cubic Cs2AgBiCl6; HSE06+D3; shear modulus of a randomly oriented polycrystal 10.7 GPa; polycrystalline Young's modulus E 28.7 GPa; ν (polycrystalline) 0.336; c11 49.3 GPa; c12 19.0 GPa; c13 19.0 GPa [measured: C11 42.8 GPa (single crystal, 293 K, Brillouin light scattering), C12 21.2 GPa (single crystal, 293 K, Brillouin light scattering)]
hcp Tc (P63/mmc); LDA; shear modulus of a randomly oriented polycrystal 157 GPa; polycrystalline Young's modulus E 408 GPa; ν (polycrystalline) 0.302; c11 555 GPa; c12 260 GPa; c13 210 GPa [measured: shear modulus 123 GPa (hcp, polycrystal, 298 K), Young's modulus 322 GPa (hcp), Poisson's ratio 0.309 (hcp, polycrystal, 298 K)]